Computed values

## ilmenite NiTiO$_{3}$(0001) (space group R$\bar{3}$), t$_{film}$ = 18.1 Å
HSE03 results
remark: not the ground state
magnetic moment: 0.4 μB per atom

## δ-GaSe
HSE06@PBE results
calculated smallest direct gap: 1.516 eV
experiment: GaSe (P63mc): band gap 3.0 eV (film, 2 layers, 77 K, scanning tunnelling spectroscopy)

## trigonal In$_{2}$GaTe$_{2}$Se(11$\bar{2}$0) (space group P3m1), t$_{film}$ = 8.4 Å
DFT-r2SCAN results
electron affinity: 4.6 eV

## tetragonal MgZnSe$_{2}$(110) (space group P4/mmm), t$_{film}$ = 10.9 Å
DFT-r2SCAN results
remark: doubtful: it includes the strain energy of another functional's geometry
surface energy: 0.3 J/m²

## monoclinic Ta$_{2}$W$_{2}$S$_{5}$Se$_{3}$ (space group Cm), neutral $\mathrm{V_{Se}}$ (site 3 of 3), pure-element reservoirs, 24-atom supercell
PET-OMat-S (machine-learned potential) results
remark: doubtful: it includes the strain energy of another functional's geometry
formation energy: 2.5 eV

## InAs, (110) film, ca. 9 Å thick, outermost arsenic exchanged for antimony
DFT (LDA) results
calculated band gap: 0.4 eV

## orthorhombic Ti$_{2}$N$_{2}$O(010) (space group Cmc2$_{1}$), t$_{film}$ = 6.1 Å
PW91 results
remark: doubtful: it includes the strain energy of another functional's geometry
surface energy: 1.4 J/m²

## β-Si$_{3}$N$_{4}$, $\mathrm{C_{N}}$ (site 1 of 2), C doping level: 6.25%
PBE+D3(BJ) results
net spin moment of the cell: 1 μB
largest spin moment on one atom: 0.358 μB